First-principles data

When the (021) Fe₅Ir surface (Cmmm, no. 65) is calculated with DFT-r2SCAN, the work function φ is 4.04 eV. When the (01-2) surface of Sc4Ti3O12 (P-1) is calculated with DFT-r2SCAN, the semilocal ionisation potential IP = E_vac − EV is 7.07 eV and the electron affinity χ from a semilocal functional is 3.86 eV. We ran r2SCAN+U on spinel ZnIn2O4 (Fd-3m) and found that its modulus of rigidity (G) is 64 GPa and its modulus of elasticity in tension is 170 GPa. When the (0001) Dy₄Se₃ surface (R-3m, no. 166) is calculated with r2SCAN+rVV10, the surface energy σ is 1.23 J/m^2. We ran DFT-r2SCAN on the (110) surface of Ba₂ZnWO₆ (barium zinc tungstate) (Fm-3m, no. 225) and found that its E_vac − E_VBM is 5.79 eV. We ran DFT-r2SCAN on the (110) ordered Ba₀.₁₂₅Ca₀.₈₇₅TiO₃ surface (I-4m2, no. 119) and found that its surface energy σ is 1.12 J/m^2. We ran the study of a defect in DD-RSH-CAM (with r2SCAN's lattice and size correction) on the point defect Hᵢ in zincite (zinc(II) oxide) and found that its DD-RSH-CAM formation energy of H_i⁺ at the VBM referenced to H₂ gas is -1.89 eV. We ran DFT-r2SCAN on CaHoCd₄ (Immm, no. 71) and found that its bulk modulus K is 51 GPa. We ran DFT-r2SCAN on the point defect Heᵢ in Ti₄TaN₄ (I4/m, no. 87) (remark: in a cell of 18 atoms) and found that its He binding energy (one added atom) is -3.80 eV and its relaxation volume Ω_rel of an interstitial helium atom is 3.8 Å³. When ZrP₂O₇ (zirconium diphosphate) (Pnnm, no. 58) (gap: HSE06, wavelength: 589, thickness: 500) is calculated with DFT-r2SCAN, the calculated Kane energy EP of the lowest direct interband transition is 0.00 eV. When kyawthuite (BiSbO4) (C2/c) is calculated with r2SCAN+rVV10, the E_f is -1.58 eV per atom. We ran r2SCAN+U on BiZn2FeTi2(PO4)6 (R3) and found that its E_f is -2.41 eV per atom. We ran r2SCAN+rVV10 on LiSnP (R-3m, no. 166) and found that its net magnetization is 0.00 μB/atom. When a neutral Te vacancy in BaTm2Te4 (Pnma) is calculated with r2SCAN+rVV10 (remark: unsure; 4f moments left out), the M_tot(with vacancy) − M_tot(pristine) is 0.00 Bohr magnetons. When Ti₃TaIn₂ (Cmmm, no. 65) is calculated with r2SCAN+rVV10, the volume per atom is 18.2 Å³/atom. When SbAsO3 (P21/c) is measured, the volume is 16.33 Å³/atom (diffraction). When stibioclaudetite (SbAsO₃) is calculated with r2SCAN+rVV10, the volume per atom is 15.9 Å³/atom.